DFT results

r²SCAN-L predicts that Mg2Cd3S4Se (Imm2) (+1.5% biaxial strain in the (001) plane) has a volume of 25 Å³ per atom.
HSEsol gives Co2GaGe (Fm-3m) ((001) in-plane biaxial strain of +1.5%) a net moment of 0.4 μB per atom.
HSE gives Rb2SeSO5 (P1) a density of 3.038 g/cm³, a mean distance to the nearest neighbour of 1.878 Å, a lattice constant a of 5.184 Å, a lattice constant b of 5.556 Å, a lattice constant c of 7.525 Å and a mean distance from the Rb site to its first shell of neighbours of 3.068 Å.
optPBE-vdW predicts that MnFe2Rh (I4/mmm) has a density of states within about 0.2 eV of the Fermi level of 1.527 states/eV per atom, a mean Fermi velocity of 3.111 10⁵ m/s, a spin polarisation near the Fermi level of 7.05 % and a largest spin moment on one atom of 0.992 μB.
N12 gives Ba3Se2Te (P-3m1) an elastic Debye temperature of 194.7 K.
rVV10 gives Se (C2/m) (remark: without LO-TO splitting) a top optical phonon of 354 cm⁻¹. Experimentally, Se (trigonal, P3121) has a highest zone-centre phonon of 233 cm⁻¹ (vibrational spectroscopy).
sX-LDA predicts that TaNbMoNi (F-43m) has a density of states within about 0.2 eV of the Fermi level of 0.764 states/eV per atom and a mean Fermi velocity of 4.515 10⁵ m/s.
GGA-PBEsol predicts that Au2Sn (I4/mcm) has a volume of 21 Å³ per atom.
PET-OMat-S (machine-learned potential) predicts that zinc-blende CdSe (F-43m) has a mean lattice thermal conductivity at 300 K of 10.35 W/(m K) and a mean lattice thermal conductivity at 300 K with a single isotope of each element of 10.66 W/(m K). Experimentally, CdSe (hexagonal, P63mc) has a thermal conductivity of 0.09 W/(cm K).
GGA-PBEsol gives Al2Pd3Zn (P4/mmm) an elastic constant C33 of 199.4 GPa, an elastic constant C44 of 89.00 GPa, a Poisson's ratio (Hill average) of 0.354, a longitudinal speed of sound in a polycrystal of 5.259 km/s, a transverse speed of sound in a polycrystal of 2.503 km/s and an elastic Debye temperature of 348.1 K.
DFT-LDA predicts that V2MoCr (Fm-3m) (+0.75% uniaxial strain along [110]) has a density of states within about 0.2 eV of the Fermi level of 0.732 states/eV per atom, a mean Fermi velocity of 5.762 10⁵ m/s, an energy relative to the unstrained cell of 0.407 meV/atom and a uniaxial stress, positive in tension of 1.268 GPa.
MACE-MPA-0 (machine-learned potential) gives PtAuAg2 (R3m) (remark: without LO-TO splitting) a top optical phonon of 151 cm⁻¹.
HSE gives Bi2Sn2O7 (C2/m) (under 12 GPa) a computed band gap of 2.7 eV. Experimentally, Bi2Sn2O7 (phase not stated) at ambient pressure has an optical gap of 2.79 eV (powder, direct-transition Tauc plot, UV-vis diffuse reflectance).
r²SCAN predicts that Ag4CaP2 (R-3m) has a density of states within about 0.2 eV of the Fermi level of 0.074 states/eV per atom.
DFT-LDA predicts that SrPbCu2O2Se2 (P3m1) has a volume of 19 Å³ per atom.
rev-vdW-DF2 gives PtZrSe3Te (P3m1) a lowest optical phonon at the zone centre (negative if imaginary) of 26.76 cm⁻¹.
r²SCAN predicts that Ru2Pt (P63/mmc) has a density of 15.55 g/cm³, a mean distance to the nearest neighbour of 2.616 Å, a lattice constant a of 2.729 Å, a lattice constant c of 13.16 Å and a mean distance from the Pt site to its 12 nearest neighbours of 2.750 Å.
PBEsol+D3(BJ) gives InSbS3 (Cmc21) (+2.4% [010] uniaxial strain, lateral dimensions fixed) a computed smallest direct gap of 1.129 eV.
DFT-LDA gives YVSe4 (I41/a) (remark: doubtful: the gap is so narrow that the bands may be crossed or inverted) a computed band gap of 0.1 eV.
GGA-PBEsol gives MgZnPb2As4 (I-4) (uniaxial [100] strain of -1.2%) (remark: without LO-TO splitting) a top optical phonon of 301 cm⁻¹.
BEEF-vdW gives Ge3Se2Te (P21/m) a computed band gap of 0.5 eV.
PBEsol+D3 predicts that K2HOCl (P21/m) has a mean electron mass of 0.46 electron masses.
PBEsol+DMFT gives Ta3V2W (Cmmm) a largest lasting moment of a d shell in the paramagnet of 0.515 μB, a largest instantaneous moment of a d shell of 1.927 μB and a mass enhancement of the quasiparticles of 1.281.
GGA-PBEsol gives GaB3P4 (Cm) a shear modulus (Hill average) of 110.7 GPa, a Young's modulus (Hill average) of 261.6 GPa, a highest zone-centre vibration of the computed cell of 740.8 cm⁻¹, an energy of mixing from BP and GaP in the P63mc structure of 202.5 meV/atom, a Poisson's ratio (Hill average) of 0.181 and a Vickers hardness (empirical estimate) of 16.72 GPa.